Q: What does PET-OMAD-S (machine-learned potential) give for In5N2P3 (Imm2)?
A: The formation energy is -0.03 eV per atom.

Task: estimate the SevenNet-0 (machine-learned potential) result for a neutral scandium vacancy defect (Vac_Sc) in rocksalt ScN (54-atom cell, Sc-rich).
Answer: defect formation enthalpy ΔHf 7.36 eV

Task: estimate the DFT-LDA result for TaSTe (P-6m2) (remark: doubtful).
Answer: near-Fermi-level density of states (DOS, window half-width ≈ 0.4 eV) 0.788 states/eV per atom

Q: What does HSE06 hybrid DFT give for a (100) slab of lithium vanadium aluminum oxide (Li2VAlO4) (Pmmn) (10.1 Å film)?
A: The valence band maximum below the vacuum level is 4.38 eV.

Task: estimate the LAK result for carbon replacing nitrogen (C_N) (site 4 of 4) in scandium indium nitride (Sc2InN3) (C2/m) (8.33% C).
Answer: net magnetic moment of the simulation cell (spin only) 1 Bohr magnetons and max. atomic spin moment ms 0.274 Bohr magnetons

Q: What does GGA-PBEsol give for V substituting for Nb in Hf2Zr3NbN6 (P3m1) (1 in 4)?
A: The near-Fermi-level density of states (DOS, window half-width ≈ 0.4 eV) is 0.300 states/eV per atom.

Q: What does GGA-PBEsol give for antifluorite Na2Te (110) (10.2 Å film)?
A: The computed Eg^dir is 2.125 eV.

Task: estimate the r2SCAN+rVV10 result for a (11-20) slab of gallium sulfide (Ga2S3) (R-3) (12.4 Å film) (remark: doubtful: the cells may differ in a second way, such as a distortion that only some of them made, so their differences needn't come from the stated change).
Answer: electron affinity (EA) 4.59 eV

Q: What does WC give for PdAuIn8 intermetallic (C222) (remark: doubtful: it includes the strain energy of another functional's geometry)?
A: The ΔE_mix vs. Ccce AuIn4 and Ccce PdIn4 is -1.357 meV/atom.

Q: What does HSE06@PBE give for a (010) slab of sinoite (Si2N2O) (8.3 Å film)?
A: The valence band maximum below the vacuum level is 7.45 eV.

Q: What does GGA-PBEsol give for a (100) slab of lithium hafnium oxide (Li2HfO3) (C2/m) (14.0 Å film)?
A: The electron affinity (EA) is 2.01 eV.

Q: What does r2SCAN meta-GGA give for a sheet of C (R-3m) (3 layers)?
A: The work function is 4.35 eV.
In experiments on C (epitaxial graphene on buffer layer, P63/mmc), the work function is 4.28 eV (monolayer, XPEEM photoemission threshold).

Q: What does PBEsol+U give for Br substituting for S in wurtzite ZnS (P63mc) (under -0.5% of biaxial strain in the (0001) plane, 25% Br) (remark: doubtful)?
A: The net magnetic moment of the simulation cell (spin only) is 0.102 Bohr magnetons and the max. atomic spin moment ms is 0.019 Bohr magnetons.

Q: What does r2SCAN meta-GGA give for the (11-20) surface of L11 CuNi (R-3m) (8.7 Å film) (remark: doubtful: it includes the strain energy of another functional's geometry)?
A: The γ_surf is 2.27 J/m².

Q: What does GGA-PBEsol give for rutile-type SiO2 (110) (11.9 Å film)?
A: The ⟨dNN⟩ is 1.730 Å, the vertical distance between the film's topmost and bottommost nuclei is 11.34 Å and the shortest interatomic distance is 1.671 Å.

Task: estimate the GGA-PBE result for Al2AsSb (11-20) (R3m) (6.3 Å film).
Answer: γ_surf 0.60 J/m²

Task: estimate the SevenNet-l3i5 (machine-learned potential) result for a (100) slab of potassium cadmium antimonide (KCdSb) (P4/nmm) (7.2 Å film).
Answer: γ_surf 0.23 J/m²

Task: estimate the GGA-PBEsol result for Pb substituting for Sn (next to 3 Ge and 1 Si) in Si3Ge2Sn (P3m1) (16.7% Pb).
Answer: cell parameter a 4.033 Å, unit cell dimension c 19.82 Å, avg. dopant–NN distance (4 neighbors) 2.614 Å and per-atom volume change ΔV/V0 0.458 %

Task: estimate the revPBE result for the (100) surface of WAs2 (C2/m) (16.0 Å film).
Answer: work function 4.50 eV

Task: estimate the HSE06@PBE result for the (11-20) surface of GaAlAsSb (P3m1) (6.3 Å film).
Answer: valence band maximum below the vacuum level 5.40 eV

Task: estimate the GGA-PBEsol result for a neutral N vacancy (next to 2 Hf and 4 Ti) in HfTi4N5 (C2/m) (30-atom cell).
Answer: near-Fermi-level density of states (DOS, window half-width ≈ 0.4 eV) 0.408 states/eV per atom

Q: What does r2SCAN+rVV10 give for HgZnSSe (P3m1)?
A: The G_Hill is 19.53 GPa, the isotropic Young's modulus in the Voigt–Reuss–Hill (VRH) scheme is 53.19 GPa, the C11 is 88.36 GPa, the C12 is 51.30 GPa, the C13 is 45.23 GPa and the C33 is 119.5 GPa.

Q: What does GGA-PBEsol give for the (110) surface of MnNi4 (I4/mmm) (5.1 Å film) (remark: doubtful)?
A: The near-Fermi-level density of states (DOS, window half-width ≈ 0.2 eV) is 2.337 states/eV per atom.

Task: estimate the PET-OMat-S+D3(BJ) (machine-learned potential) result for Sn2GeN4 (P21/m).
Answer: atomic volume 15.3 Å3/atom